Simulation summary

With WC, we obtain for SrSnNbTiO$_{6}$ [F-43m, cubic] (+1.5% biaxial strain in (001), no Poisson relaxation) an average DOS within approximately ±0.2 eV of the Fermi level of 0.274 states/eV per atom.
With r2SCAN, we obtain for a 2D sheet of TiSnSe$_{2}$Te$_{2}$ (constrained to the HfSnSe$_{2}$Te$_{2}$ lattice) an average DOS within approximately ±0.2 eV of the Fermi level of 0.297 states/eV per atom.
With PBE, we obtain for OsNi$_{2}$Si [Fm-3m, cubic] (constrained to the FeNi$_{2}$Si lattice) an average DOS within approximately ±0.2 eV of the Fermi level of 0.912 states/eV per atom, a mean Fermi velocity ⟨v$_{F}$⟩ of 2.244 10⁵ m/s and a largest atomic spin magnetic moment of 0.000 Bohr magnetons.
Calculations on KGaOSe [Pmm2, orthorhombic] with PBEsol yield an average DOS within approximately ±0.2 eV of the Fermi level of 0.208 states/eV per atom and a mean Fermi velocity ⟨v$_{F}$⟩ of 3.952 10⁵ m/s.
Calculations on half-Heusler MgCuSb with PBEsol yield an average DOS within approximately ±0.2 eV of the Fermi level of 0.144 states/eV per atom.
With r²SCAN+rVV10, we obtain for Sr$_{2}$PbNbO$_{6}$ [P4/mmm, tetragonal] an average DOS within approximately ±0.2 eV of the Fermi level of 0.085 states/eV per atom.
With LDA, we obtain for CsB2C6 [Amm2] (remark: doubtful: the k-mesh, or the interpolation on it, may be too coarse) an average DOS within approximately ±0.2 eV of the Fermi level of 0.233 states/eV per atom.
Calculations on NbMoSe$_{4}$ [Cm, monoclinic] (+1.5% [100] uniaxial strain, lateral dimensions fixed) with rev-vdW-DF2 yield an average DOS within approximately ±0.2 eV of the Fermi level of 0.636 states/eV per atom, an energy relative to the unstrained structure of 0.632 meV per atom and an axial stress under uniaxial loading (tensile positive) of 0.722 GPa.
Calculations on Nb (under an applied pressure of 8 GPa) with PW91 yield an average DOS within approximately ±0.2 eV of the Fermi level of 1.486 states/eV per atom and a mean Fermi velocity ⟨v$_{F}$⟩ of 5.719 10⁵ m/s.
With LDA, we obtain for La$_{2}$MnAlO$_{6}$ [P4/mmm, tetragonal] (remark: doubtful) an average DOS within approximately ±0.2 eV of the Fermi level of 0.215 states/eV per atom and a spin polarization near E$_{F}$ of -44.82 %.
Calculations on PbSiGe$_{6}$ [Amm2, orthorhombic] (-1.6% [010] uniaxial strain) with GFN1-xTB (tight binding) (remark: doubtful: the k-mesh, or the interpolation on it, may be too coarse) yield an average DOS within approximately ±0.2 eV of the Fermi level of 0.069 states/eV per atom.
Calculations on NiAl3 [R-3m] with rev-vdW-DF2 yield an average DOS within approximately ±0.2 eV of the Fermi level of 0.311 states/eV per atom and a mean Fermi velocity ⟨v$_{F}$⟩ of 6.914 10⁵ m/s.
Calculations on FePtNi$_{2}$ [R-3m, rhombohedral] with r2SCAN yield an average DOS within approximately ±0.2 eV of the Fermi level of 0.972 states/eV per atom, a mean Fermi velocity ⟨v$_{F}$⟩ of 3.524 10⁵ m/s, a spin polarization near E$_{F}$ of -69.18 % and a largest atomic spin magnetic moment of 2.989 Bohr magnetons.
Calculations on WTeS6 [R-3] with PBE yield an average DOS within approximately ±0.2 eV of the Fermi level of 0.502 states/eV per atom.
Calculations on NiAs-type TiAs [P63/mmc] (started as NiAs type) with r2SCAN yield an average DOS within approximately ±0.2 eV of the Fermi level of 0.760 states/eV per atom, a mean Fermi velocity ⟨v$_{F}$⟩ of 3.137 10⁵ m/s, a G$_{VRH}$ of 74.09 GPa, an E$_{Hill}$ of 185.7 GPa, an elastic stiffness c11 of 187.6 GPa and an elastic stiffness c12 of 68.55 GPa.
With TPSS, we obtain for monoclinic Ca2HfRuO6 [C2/m] an average DOS within approximately ±0.2 eV of the Fermi level of 0.296 states/eV per atom, a spin polarization near E$_{F}$ of -99.97 % and a largest atomic spin magnetic moment of 1.413 Bohr magnetons.
Calculations on Cd$_{3}$Al$_{2}$Si$_{3}$C$_{2}$ [P-6m2, hexagonal] (under an applied pressure of 3 GPa) with r2SCAN yield an average DOS within approximately ±0.2 eV of the Fermi level of 0.395 states/eV per atom.
With vdW-DF-C09, we obtain for NbAg$_{5}$Sn$_{2}$ [Pmm2, orthorhombic] an average DOS within approximately ±0.2 eV of the Fermi level of 0.537 states/eV per atom.
With vdW-DF2, we obtain for PbSi$_{4}$CGe$_{4}$ [R3m, rhombohedral] (under an applied pressure of 3 GPa) an average DOS within approximately ±0.2 eV of the Fermi level of 0.250 states/eV per atom.
Calculations on TaOS [Pmn2$_{1}$, orthorhombic] (under an applied pressure of 1.5 GPa) with LAK yield an average DOS within approximately ±0.2 eV of the Fermi level of 0.451 states/eV per atom.
With PBEsol, we obtain for TiTaSi$_{4}$ [Amm2, orthorhombic] (under biaxial strain of +1.5% in the (001) plane) an average DOS within approximately ±0.2 eV of the Fermi level of 0.433 states/eV per atom, an energy relative to the unstrained structure of 5.867 meV per atom and a direction-averaged in-plane stress σ$_{ip}$ (positive for tension) of 4.436 GPa.
With r2SCAN, we obtain for HfRhGe [P-62m] (+2% uniaxial strain along [0001], other dimensions held) an average DOS within approximately ±0.2 eV of the Fermi level of 0.537 states/eV per atom and an axial stress under uniaxial loading (tensile positive) of 5.161 GPa.
Calculations on In$_{5}$Sn [R32, rhombohedral] with r²SCAN+rVV10+SOC (remark: doubtful: the k-mesh, or the interpolation on it, may be too coarse) yield an average DOS within approximately ±0.2 eV of the Fermi level of 0.476 states/eV per atom.
Calculations on HgIn$_{5}$ [P-6m2, hexagonal] with LDA yield an average DOS within approximately ±0.2 eV of the Fermi level of 0.458 states/eV per atom.
With r2SCAN, we obtain for Cu an average DOS within approximately ±0.2 eV of the Fermi level of 0.283 states/eV per atom, a mean Fermi velocity ⟨v$_{F}$⟩ of 11.51 10⁵ m/s, a G$_{VRH}$ of 57.33 GPa, an E$_{Hill}$ of 153.8 GPa, an elastic stiffness c11 of 200.0 GPa and an elastic stiffness c12 of 142.3 GPa. Experiment gives Cu (Fm-3m) a shear modulus of 45.5 GPa (polycrystal, 293 K), a Young's modulus of 130 GPa (fcc, 298 K), a C11 of 176.2 GPa (single crystal, extrapolated to 0 K) and a C12 of 122.5 GPa (fcc, single crystal, 298 K).
With PBE, we obtain for PtAg$_{3}$ [P2/m, monoclinic] an average DOS within approximately ±0.2 eV of the Fermi level of 0.345 states/eV per atom and a mean Fermi velocity ⟨v$_{F}$⟩ of 8.035 10⁵ m/s.
With r2SCAN, we obtain for CaHfNi$_{2}$C$_{2}$ [P-4m2, tetragonal] (under biaxial strain of -3% in the (001) plane) an average DOS within approximately ±0.2 eV of the Fermi level of 0.347 states/eV per atom.
With AM05, we obtain for CrCoTe$_{2}$ [P-3m1, trigonal] an average DOS within approximately ±0.2 eV of the Fermi level of 0.791 states/eV per atom, a mean Fermi velocity ⟨v$_{F}$⟩ of 2.804 10⁵ m/s, a spin polarization near E$_{F}$ of -13.85 % and a largest atomic spin magnetic moment of 3.053 Bohr magnetons.
With PBEsol, we obtain for CrMoN$_{2}$ [P-3m1, trigonal] (+0.75% [1-100] uniaxial strain) an average DOS within approximately ±0.2 eV of the Fermi level of 0.659 states/eV per atom, a mean Fermi velocity ⟨v$_{F}$⟩ of 4.471 10⁵ m/s, an energy relative to the unstrained structure of 0.801 meV per atom and an axial stress under uniaxial loading (tensile positive) of 3.886 GPa.
With r²SCAN+D4, we obtain for In$_{2}$Al$_{2}$N$_{3}$Sb [P3m1, trigonal] (under an applied pressure of 2 GPa) an average DOS within approximately ±0.2 eV of the Fermi level of 0.127 states/eV per atom.
Calculations on TiCo$_{2}$Al [P4/mmm, tetragonal] (-4.5% [001] uniaxial strain, lateral dimensions fixed) with LDA yield an average DOS within approximately ±0.2 eV of the Fermi level of 0.817 states/eV per atom, a mean Fermi velocity ⟨v$_{F}$⟩ of 2.748 10⁵ m/s, a largest atomic spin magnetic moment of 0.000 Bohr magnetons, an energy relative to the unstrained structure of 25.05 meV per atom and an axial stress under uniaxial loading (tensile positive) of -15.90 GPa. When unstrained TiCo2Al (Fm-3m) is measured, the ordered moment is 0.35 μB (for Co).
Calculations on Pt$_{3}$NiSi$_{4}$ [Pm, monoclinic] (under biaxial strain of +2% in the (001) plane) with RPBE yield an average DOS within approximately ±0.2 eV of the Fermi level of 0.263 states/eV per atom.